Simulation summary

We ran MACE-MPA-0 (machine-learned potential) on HfTi2O6 (space group P-3m1) and found that its average volume per atom is 9.9 Å3/atom.
We ran SevenNet-l3i5 (machine-learned potential) on Co (space group Fm-3m) and found that its VRH shear modulus G is 63.03 GPa, its E_VRH is 156.2 GPa, its stiffness matrix element C11 is 132.1 GPa, its stiffness matrix element C12 is 83.49 GPa and its stiffness matrix element C44 is 116.8 GPa. As measured, it has a Young's modulus of 199.7 GPa (β (fcc), 298 K), a C11 of 225 GPa (298 K), a C12 of 160 GPa (298 K) and a C44 of 92 GPa (298 K). As measured, Co (P63/mmc) has a shear modulus of 77.47 GPa (polycrystal, averaged literature data, extrapolated to 0 K with empirical linear temperature law).